Computed values

formula & symmetry & system & functional & remark & result & measured \\
\hline
trigonal Ti$_{2}$Os & #164 & - & r²SCAN & - & maximum local magnetic moment 1.16 μ_B; μ_0M_s 0.32 T; unsigned degree of spin polarisation at E$_{F}$ 3 %; E(lowest non-FM order) − E(FM) 68.2 meV per magnetic atom & - \\
tetragonal Sr$_{2}$PtHg$_{4}$In$_{4}$ & #123 & - & a learned potential, harmonic, on a structure that the potential relaxed and DFT didn't & - & MLIP-predicted lowest ω$_{opt}$(Γ) (< 0 if imaginary) -30 cm⁻¹; highest Γ-point phonon frequency without LO-TO splitting (machine-learning potential) 162 cm⁻¹; MLIP-predicted frequency of the softest cell-doubling mode (negative for an unstable mode) -35 cm⁻¹; MLIP minimum phonon frequency ω$_{min}$ (negative if imaginary, otherwise 0) -35 cm⁻¹; upper limit of the phonon spectrum predicted by an ML potential 172 cm⁻¹ & - \\
hexagonal Sm$_{3}$AuSnS$_{7}$ & #173 & - & HSE06 & 4f levels left out & theoretical band gap 2.71 eV & - \\
tetragonal Zn$_{3}$PF$_{3}$ & #107 & - & r²SCAN+rVV10 & - & cell volume per atom 15.1 Å3/atom & - \\
monoclinic BaBr$_{2}$Cl & #12 & - & r²SCAN+rVV10 & - & pressure derivative of the average refractive index (dn/dP) 38.75 10⁻³ per GPa; highest AO figure of merit for longitudinal acoustic waves 163.62 10⁻¹⁵ s³/kg; largest Brillouin scattering figure of merit n⁷p²/ρv 3347 10⁻⁹ m² s/kg & - \\
Nowotny–Juza LiCdP & - & - & at 0 K, r²SCAN & - & largest linear electro-optic coefficient at constant strain 8.16 pm/V; maximum n³r (clamped) 228.8 pm/V; constant-strain n³r normalised by the permittivity along the field for the most favourable direction 13.87 pm/V & - \\
tr3-calcium disilicide & - & - & r²SCAN+rVV10 & - & net magnetic moment μ 0.00 μ_B/atom & - \\
orthorhombic Hg$_{2}$GeO$_{4}$ & #70 & - & r²SCAN with independent particles and HSE06's gap, at long wavelengths & - & zero-frequency birefringence at the independent-particle level 0.183; independent-particle refractive index in the long-wavelength limit 2.07 & - \\
tetragonal ordered K$_{0.5}$Na$_{0.5}$AuH$_{3}$ & #119 & - & r²SCAN & - & theoretical Kane parameter E$_{p}$ for the transition across the lowest direct bandgap 6.52 eV & - \\
tetragonal ordered PdCd$_{0.5}$Zn$_{0.5}$ & #123 & - & r²SCAN & - & DOS at the Fermi level 0.224 per eV per atom & - \\
NaBiSe2 & R-3m & temperature: 300, doping: 20 & r²SCAN & - & Fermi surface complexity factor at room temperature for an electron concentration of 10²⁰ cm⁻³ 1.3; best-to-worst-axis S²σ ratio at room temperature, at the electron concentration that maximises the best-axis S²σ 12.3; p-type Fermi surface complexity factor N$_{v}$*K* at 10²⁰ cm⁻³ and 300 K 12.7; p-type power factor anisotropy at room temperature (best-axis peak over worst-axis value at the same doping) 2.1 & - \\
zinc-blende MnSe & F-43m & - & HSE06 & - & theoretical band gap 3.26 eV & MnSe (F-43m): band gap 3.4 eV (film) \\
trigonal Si$_{6}$B$_{2}$As$_{4}$O$_{21}$ & #143 & - & r²SCAN+rVV10 & - & net magnetic moment μ 0.00 μ_B/atom & - \\
LaBrCl2 & P21/m & - & r²SCAN+rVV10 & - & net magnetic moment μ 0.00 μ_B/atom & - \\
rhombohedral Tl$_{2}$BaMo$_{2}$O$_{8}$ & #166 & - & r²SCAN & - & hole effective mass in the heaviest direction 1.91 m_0; energy separation between the highest and second-highest valence bands at the VBM k-point 0.83 eV; minimum energy separation to the next conduction band for states near the CBM 0.00 eV; smallest separation ΔE$_{min}$ to the next band for near-edge hole states 0.62 eV & - \\
tetragonal Pt$_{3}$SnP & #99 & - & PBEsol & - & ρ$_{calc}$ 13.69 g/cm³; DOS at the Fermi level 0.37 per eV per atom & - \\